PBEsol run on Ru (Fm-3m) finished: density of states within about 0.2 eV of the Fermi energy = 1.045 states/eV per atom, mean Fermi speed = 6.956 10⁵ m/s, Voigt–Reuss–Hill shear modulus = 208.4 GPa, E_Hill = 520.3 GPa, energy with respect to the hexagonal close-packed structure = 113.0 meV/atom, Poisson's ratio (Hill) = 0.248; vs lab value: Ru (P63/mmc): shear modulus = 172 GPa; Ru (cph, P63/mmc): Young's modulus = 417 GPa; Ru (hcp, P63/mmc): Poisson's ratio = 0.25 (298 K, annealed)
PBEsol run on Mn₂Fe₃Co₃ (Pmm2, no. 25), +1.2% uniaxial strain along [100] (remark: doubtful) finished: density of states within about 0.2 eV of the Fermi energy = 1.240 states/eV per atom, spin polarization near the Fermi level = 18.62 %, largest atomic spin magnetic moment = 1.616 μ_B, E_strained − E_unstrained = 1.673 meV/atom, uniaxial stress (tension positive) = 4.539 GPa
LDA run on Mn₆MgInC₂ (Fm3̄m, no. 225), spins ferromagnetic finished: density of states within about 0.2 eV of the Fermi energy = 1.002 states/eV per atom, spin polarization near the Fermi level = -38.16 %, largest atomic spin magnetic moment = 1.357 μ_B
rev-vdW-DF2 run on ScBN₂ (P6̄m2, no. 187) finished: density of states within about 0.2 eV of the Fermi energy = 0.457 states/eV per atom, mean Fermi speed = 1.773 10⁵ m/s
revPBE run on MgCuO₂ (P6̄m2, no. 187) finished: density of states within about 0.2 eV of the Fermi energy = 0.461 states/eV per atom, mean Fermi speed = 2.880 10⁵ m/s
PBEsol run on PtZnGe₂ (P3̄m1, no. 164) finished: density of states within about 0.2 eV of the Fermi energy = 0.421 states/eV per atom, mean Fermi speed = 7.511 10⁵ m/s
PBEsol run on V₂CoNiSi₂ (R3m, no. 160) finished: density of states within about 0.2 eV of the Fermi energy = 0.947 states/eV per atom, spin polarization near the Fermi level = 53.61 %, largest atomic spin magnetic moment = 0.481 μ_B
r²SCAN run on ScBP₂ (P3̄m1, no. 164), -1.5% uniaxial strain along [0001] finished: density of states within about 0.2 eV of the Fermi energy = 0.422 states/eV per atom
PBEsol run on RuNiCu2 (Pmm2) finished: density of states within about 0.2 eV of the Fermi energy = 1.104 states/eV per atom, mean Fermi speed = 2.255 10⁵ m/s
PBE run on Ge₂SiC (Pmm2, no. 25), +1% uniaxial strain along [010] finished: density of states within about 0.2 eV of the Fermi energy = 0.224 states/eV per atom, mean Fermi speed = 9.041 10⁵ m/s, E_strained − E_unstrained = 0.750 meV/atom, uniaxial stress (tension positive) = 1.489 GPa
RPBE run on MnCoB2 (Pmn21) finished: density of states within about 0.2 eV of the Fermi energy = 0.496 states/eV per atom, spin polarization near the Fermi level = -47.96 %, largest atomic spin magnetic moment = 1.653 μ_B
r²SCAN run on A15 V₃Si (Pm3̄n, no. 223) finished: density of states within about 0.2 eV of the Fermi energy = 1.442 states/eV per atom
PBEsol run on Zn2Ag2AlAs (P4mm) finished: density of states within about 0.2 eV of the Fermi energy = 0.260 states/eV per atom
LDA run on WReS4, sheet finished: density of states within about 0.2 eV of the Fermi energy = 0.534 states/eV per atom
PBEsol run on FeB (Pnma), +0.5% uniaxial strain along [001] finished: density of states within about 0.2 eV of the Fermi energy = 0.796 states/eV per atom, spin polarization near the Fermi level = -77.30 %, largest atomic spin magnetic moment = 1.162 μ_B, E_strained − E_unstrained = 0.270 meV/atom, uniaxial stress (tension positive) = 2.054 GPa; vs lab value: unstrained FeB (Pnma): ordered moment = 1.1 μB (for Fe, 4 K, magnetisation)
PBE run on C15 LaNi₂ finished: density of states within about 0.2 eV of the Fermi energy = 0.581 states/eV per atom
LDA run on Ba2NbTiO6 (P4/mmm), +6.75% shear strain between [100] and [001] finished: density of states within about 0.2 eV of the Fermi energy = 0.208 states/eV per atom, E_strained − E_unstrained = 20.39 meV/atom, shear stress σs = 7.601 GPa
LDA run on ordered Ga₀.₅Al₀.₅Bi (P3m1, no. 156), -1.6% uniaxial strain along [0001] (remark: doubtful: the k-mesh, or the interpolation on it, may be too coarse) finished: density of states within about 0.2 eV of the Fermi energy = 0.047 states/eV per atom
r²SCAN run on NbO₂ (I4₁/amd, no. 141) finished: density of states within about 0.2 eV of the Fermi energy = 0.238 states/eV per atom
r²SCAN run on MnAg (Pm3̄m, no. 221), on the lattice of CdAg finished: density of states within about 0.2 eV of the Fermi energy = 0.454 states/eV per atom, mean Fermi speed = 8.614 10⁵ m/s, spin polarization near the Fermi level = -35.24 %, Voigt–Reuss–Hill shear modulus = 27.23 GPa, E_Hill = 69.68 GPa, elastic stiffness coefficient c11 = 67.95 GPa
PBEsol run on BaCaRu2O6 (I-42m), on the lattice of SrCaRu2O6 finished: density of states within about 0.2 eV of the Fermi energy = 0.602 states/eV per atom, spin polarization near the Fermi level = -5.30 %, largest atomic spin magnetic moment = 1.016 μ_B
AM05 run on Fe₄C (P4̄3m, no. 215) finished: density of states within about 0.2 eV of the Fermi energy = 1.008 states/eV per atom, spin polarization near the Fermi level = -62.64 %, largest atomic spin magnetic moment = 2.109 μ_B
PBEsol run on W₃Re (Immm, no. 71), +1.6% uniaxial strain along [010], other dimensions held finished: density of states within about 0.2 eV of the Fermi energy = 0.653 states/eV per atom, mean Fermi speed = 6.138 10⁵ m/s, E_strained − E_unstrained = 5.420 meV/atom, uniaxial stress (tension positive) = 8.144 GPa
PBE run on ordered InP₀.₅Sb₀.₅ (R3m, no. 160), at 1 GPa finished: density of states within about 0.2 eV of the Fermi energy = 0.056 states/eV per atom